With DFT (r2SCAN), we obtain for Cu₂HgGeS₃Se (Cm) (remark: doubtful: the gap is so narrow that the bands may be inverted) a direction-averaged hole mass m_h (harmonic mean) of 0.370 m_e.
Calculations on the Se_Al defect (site 1 of 2) in SrAl₄O₇ (C2/c) (1 of 8 replaced) with DFT (PBEsol) yield a net spin magnetisation per cell of 1 Bohr magnetons.
With DFT (r2SCAN), we obtain for ordered BTe₀.₂₅Se₀.₇₅S (P1) (remark: doubtful: it includes the strain energy of another functional's geometry) a formation energy from the elements of -0.2 eV atom⁻¹.
Calculations on the Mg₃La₂Co₂ (100) surface (C2/m) (film thickness 9.9 Å) with DFT (r2SCAN) yield a ⟨d_NN⟩ of 2.659 Å, a film thickness measured between the outermost atomic centers of 8.401 Å and a minimum interatomic distance of 2.229 Å.
With DFT (PBEsol), we obtain for ordered AlAs₀.₅Sb₀.₅ (Fdd2) a calculated E_g of 1.1 eV.
With PBEsol+D3(BJ), we obtain for SrSbO₃ (R3) an average electron effective mass of 1.12 m_e.
With EAM (force field), we obtain for the Ag₃Cu₂Al₃ (112̄0) surface (R3m) (film thickness 7.1 Å) a surface energy σ of 1.2 J/m².
Calculations on the Mg₂Ru₂P (100) surface (P4/mbm) (film thickness 12.0 Å) with HSEsol yield a WF of 3.4 eV.
With r²SCAN+SOC, we obtain for Ca2Pt2In (C2/c) a density of states within about 0.4 eV of the Fermi energy of 0.360 states/eV per atom.
Calculations on the Mg₂Tl (101̄0) surface (P6̄2m) (film thickness 7.0 Å) with DFT (PBEsol) yield a surface energy σ of 0.7 J/m².
Calculations on Nd₂Cu₂Cd (Cmmm) with MACE-MPA-0 (machine-learned potential) yield an atomic volume of 23 Å3/atom.
With DFT (PBEsol), we obtain for the Pd_Mg× defect in MgPt₄PdSb (P4/mmm) (28-atom host supercell, chemical potentials taken from the elemental phases) an E_form of 2.4 eV.
With MACE-MPA-0 (machine-learned potential), we obtain for Ir₃Co (Imm2) an atomic volume of 14 Å3/atom.
With GW (G0W0@HSE06), we obtain for the Li_Na defect (site 4 of 4) in Na₄MgGe₂Se₆ (C2) (1 of 8 replaced) a calculated largest energy gap near the Fermi level of 3.770 eV and a calculated E_LUMO − E_HOMO of 3.770 eV. Experimentally, undoped Na4MgGe2Se6 (C2) has a band gap of 2.53 eV (UV-vis-NIR diffuse reflectance).
Calculations on a (001) surface slab of Sc₅Si₂Te₂ (~11 Å thick, indexed on the ordered crystal's axes) with DFT (PBEsol) yield a density of states within about 0.2 eV of the Fermi energy of 1.028 states/eV per atom.
With DFT (r2SCAN), we obtain for the V_Cd× defect in TiHg₂Cd (P4/mmm) (simulation box of 32 atoms) a mean radial shift ⟨Δr⟩ of the defect's first neighbours (negative if inward) of -0.077 Å and a maximum host-atom displacement of 0.161 Å.
Calculations on ordered Ga₀.₈Al₀.₂Sb (I4̄m2) with hybrid DFT (HSE06) yield an a of 4.351 Å, a unit-cell parameter c of 30.66 Å, a theoretical density of 5.234 g/cm^3, a ⟨d_NN⟩ of 2.660 Å and a minimum interatomic distance of 2.659 Å.
Calculations on RuS (P4/nmm) with r²SCAN+D3(BJ) yield a density of states within about 0.2 eV of the Fermi energy of 0.293 states/eV per atom and a mean Fermi speed of 5.299 10⁵ m/s.
With DFT (PBEsol), we obtain for the CsAlCl₄ (100) surface (Pnma) (film thickness 17.5 Å) a calculated E_g of 5.3 eV.
With DFT (PBEsol), we obtain for Y₂ZrZn₃ (P3̄m1) a single-crystal elastic constant C33 of 146.5 GPa, a single-crystal elastic constant C44 of 28.60 GPa, a Poisson's ratio from the Hill-averaged bulk and shear moduli of 0.308, a longitudinal sound velocity v_l (polycrystalline) of 4.455 km/s, a polycrystalline shear wave velocity of 2.346 km/s and a Debye temperature (elastic) of 286.1 K.
Calculations on a (100) surface slab of HfZrMo (film thickness ~8 Å) with hybrid DFT (HSE06) yield a WF of 3.2 eV.
With DFT (PBEsol), we obtain for the Mgᵢ× defect in MgCd₂S₂Se (Cm) (36-atom host supercell, chemical potentials taken from the elemental phases) an E_form of 1.1 eV.
Calculations on the Cᵢ× defect in LaPd₂GaGe (P4/nmm) (30-atom host supercell, chemical potentials taken from the elemental phases) with DFT (r2SCAN) yield an E_form of 2.4 eV.
With PET-OMat-S (machine-learned potential), we obtain for the v_V× defect in VNi₆Si (P4/mmm) (32-atom host supercell, chemical potentials taken from the elemental phases) an E_form of 1.9 eV.
Calculations on the AgGaOS (001) surface (P2₁/c) (film thickness 8.7 Å) with DFT (PBEsol) yield a surface energy σ of 0.5 J/m².
With OFR2, we obtain for the Al_Si defect in MoIrSi (Pnma) (1 of 8 replaced) a density of states within about 0.4 eV of the Fermi energy of 0.683 states/eV per atom.
Calculations on the Nb₂TiVO₈ (010) surface (Cmmm) (film thickness 10.0 Å) with DFT (PBEsol) yield a density of states within about 0.2 eV of the Fermi energy of 0.364 states/eV per atom, a spin polarization around the Fermi energy of 94.05 % and a max. atomic spin moment m_s of 1.469 Bohr magnetons.
With hybrid DFT (HSE06), we obtain for a (100) surface slab of Sc₂Se (t ≈ 7 Å, outermost Sc atoms replaced with Lu) (remark: doubtful: this k-mesh is coarse for a metal) a WF of 3.3 eV.
Calculations on the P_Cu× defect (site 2 of 2) in Y₂Cu₂P₃ (P1̄) (28-atom host supercell, chemical potentials taken from the elemental phases) with r²SCAN+SOC (remark: doubtful: it includes the strain energy of another functional's geometry) yield an E_form of 2.5 eV.
With DFT (PBEsol), we obtain for the Sc₂SiSe (010) surface (Cmcm) (film thickness 10.4 Å) a surface energy σ of 0.4 J/m².
Calculations on the V_As× defect (next to 2 Ni, 2 Pd and 3 Zr) in Zr₃PdNi₃As₄ (Pm) (simulation box of 33 atoms) with r²SCAN+rVV10 yield a density of states within about 0.4 eV of the Fermi energy of 0.444 states/eV per atom.
With r²SCAN+rVV10, we obtain for Mo₂Ru₃Ni (P3m1) a density of states within about 0.2 eV of the Fermi energy of 1.008 states/eV per atom.